DFT results

Calculations on orthorhombic CdSb [Pbca] with vdW-DF3-opt2 yield a theoretical band gap of 0.00 eV. Measurements on it find a band gap of 0.46 eV (298 K).
With G₀W₀@PBE, we obtain for chalcopyrite ZnGeP2 [I-42d] (on the r2SCAN structure) a theoretical band gap of 1.85 eV. Experimentally, ZnGeP2 (I-42d) has a band gap of 2.0 eV (single crystal, absorption edge and electroreflectance).
Calculations on monoclinic Nb₃LiO₈ [P2₁/c] with B3LYP yield a theoretical band gap of 4.96 eV. Experiment gives Nb3LiO8 (P21/c) a band gap of 3.89 eV (powder, optical absorption edge).
With HSE06 with spin-orbit coupling, we obtain for Pb7Bi4Se13 [C2/m] (on the r2SCAN+rVV10 structure) a theoretical band gap of 0.33 eV. Experiment gives Pb7Bi4Se13 (C2/m) a band gap of 0.29 eV (monoclinic).
With DD-RSH-CAM with spin-orbit coupling, we obtain for NaLuS2 [R-3m] (on the r2SCAN structure) a theoretical band gap of 3.95 eV.
With DFT-PBEsol, we obtain for BaMn2As2 [I4/mmm] a theoretical band gap of 0.00 eV. Experiment gives it a band gap of 0.86 eV (single crystal, infrared transmission).
With DD-r2SCANH, we obtain for orthorhombic Nd₂Te₃ [Pnma] (on the r2SCAN+rVV10 structure) (remark: 4f levels left out) a theoretical band gap of 0.49 eV. Experiment gives Nd2Te3 (Th3P4 type, I-43d) a band gap of 0.6 eV.
Calculations on SiS2-type BeBr₂ with vdW-DF-cx yield a theoretical band gap of 5.26 eV.
Calculations on monoclinic SrHI₃O₉ [P2₁/c] (on the r2SCAN structure) with G₀W₀@PBE yield a theoretical band gap of 5.12 eV.
Calculations on mohite (SnCu₂S₃) (on the r2SCAN structure) with HSE06 with spin-orbit coupling yield a theoretical band gap of 0.57 eV.
With DFT-PBE, we obtain for monoclinic In₂Li₂GeS₆ [Cc] a theoretical band gap of 2.03 eV. Experimentally, it has a band gap of 3.45 eV.
With AM05, we obtain for half-Heusler NiDySb (remark: 4f levels left out) a theoretical band gap of 0.33 eV. As measured, it has a band gap of 0.13 eV (quoted experiment).
Calculations on monoclinic LuCd₄O₁₀B₃ [Cm] (on the r2SCAN structure) with DFT-HSE06 yield a theoretical band gap of 3.73 eV.
With BLYP, we obtain for rock-salt UO a theoretical band gap of 0.00 eV.
With an optimally tuned hybrid, we obtain for orthorhombic SmCsGeSe₄ [P2₁2₁2₁] (on the r2SCAN+rVV10 structure) (remark: 4f levels left out) a theoretical band gap of 3.24 eV. In the lab, it shows a band gap of 2.2 eV.
Calculations on Sr2SnSe5 [P21212] with HSE06, corrected for spin-orbit coupling yield a theoretical band gap of 1.85 eV.
With B3LYP, we obtain for cubic Os₄CeP₁₂ [Im3̄] a theoretical band gap of 0.35 eV. Measurements on it find an optical gap of 0.3 eV (filled skutterudite, optical).
Calculations on monoclinic GaBr₃ [P2₁/c] with PBE0 yield a theoretical band gap of 5.59 eV.
Calculations on α-Cr with DFT-HSE06 yield a theoretical band gap of 0.00 eV. Measurements on it find a band gap of 0 eV (a metal, no gap).
With optB88-vdW, we obtain for orthorhombic Th₂Se₅ [Pbcn] a theoretical band gap of 0.54 eV.
Calculations on rock-salt NaF (on the r2SCAN structure) with HSE06 with spin-orbit coupling yield a theoretical band gap of 8.61 eV. Experimentally, NaF (Fm-3m) has a band gap of 11.6 eV (NaCl structure).
With G₀W₀@r2SCAN+U, we obtain for alpha-Cr₂O₃ (on the r2SCAN+U structure) a theoretical band gap of 3.90 eV. When Cr2O3 (R-3c) is measured, the band gap is 3.5 eV (eskolaite).
With HSE06+D3, we obtain for tetragonal ZnNa₂Ge₂Se₆ [I4/mcm] a theoretical band gap of 2.17 eV. Measurements on ZnNa2Ge2Se6 (tetragonal) find a band gap of 2.36 eV.
Calculations on hexagonal Pb₅P₃O₁₂Cl [P6₃/m] with HSE06, corrected for spin-orbit coupling yield a theoretical band gap of 4.25 eV.